First-principles data

Calculations on monoclinic AlAs5In4PTi [Cm] with GGA-PBE yield a mean atomic volume of 27.3 A^3/atom.

With r²SCAN, we obtain for tetragonal Ca3NiO7Ta [I4mm] a maximum local spin moment of 1.050 Bohr magnetons.

Calculations on trigonal Ge2SbScTe5 [P3m1] (-0.5% biaxial strain in the (10-10) plane) with DFT-LDA yield an electron band mass of 0.40 m₀.

With PBE0@PBE, we obtain for willemite-II Si3N4 [I-43d] (at 2 GPa) a calculated band gap E_g of 6.25 eV. Experiment gives Si3N4 (amorphous) at ambient pressure a band gap of 5.0 eV (298 K).

Calculations on SnGe3 [P-3m1] with GGA-PBEsol (remark: without LO-TO splitting) yield an ω_max(Γ) of 270 1/cm.

With GGA-PBEsol, we obtain for rhombohedral BaHfN2 [R3m] an electron band mass of 0.37 m₀.

Calculations on Al5As3Sb2 [Imm2] with SevenNet-0 (machine-learned potential) yield a G_H of 24.50 GPa and a Young's modulus (Voigt–Reuss–Hill average) of 64.53 GPa.

With GGA-PBE, we obtain for trigonal ordered Cd0.5Zn0.5Te [P3m1] (-3% uniaxial strain along [11-20], other dimensions held) a lowest zone-center optical phonon frequency (negative if imaginary) of 29.19 1/cm.

Calculations on Zn2TeS [P-4m2] with GGA-PBE yield a calculated lowest direct bandgap of 0.892 eV.

Calculations on CuGaSiO4 [Cc] with r²SCAN (remark: without LO-TO splitting) yield an ω_max(Γ) of 1006 1/cm.

Calculations on PbSnPBi [R3m] with GGA-PBE yield a cell length a of 4.887 Å, a cell parameter along the c axis of 20.29 Å, a D_calc of 6.718 g cm⁻³ and an average nearest-neighbor distance ⟨d_NN⟩ of 2.810 Å.

With MACE-MPA-0 (machine-learned potential), we obtain for orthorhombic BaO3Ti [Amm2] (+2.4% biaxial strain in the (001) plane) a mean atomic volume of 14.0 A^3/atom. Measurements on unstrained BaO3Ti (Amm2) find a volume of 12.87 Å³/atom (diffraction).

Calculations on monoclinic AsGa6P4Sb [Cm] with PBE0 yield a calculated band gap E_g of 2.40 eV.

Calculations on tetragonal InNaTe2 [I4/mcm] with r²SCAN yield an electron band mass of 0.25 m₀.

Calculations on trigonal BGaP2 [P3m1] with vdW-DF-C09 yield a reciprocal of the direction-averaged inverse hole effective mass of 0.315 m₀.

With GGA-PBE, we obtain for orthorhombic MoO9Te2 [Cmmm] a calculated lowest direct bandgap of 1.334 eV.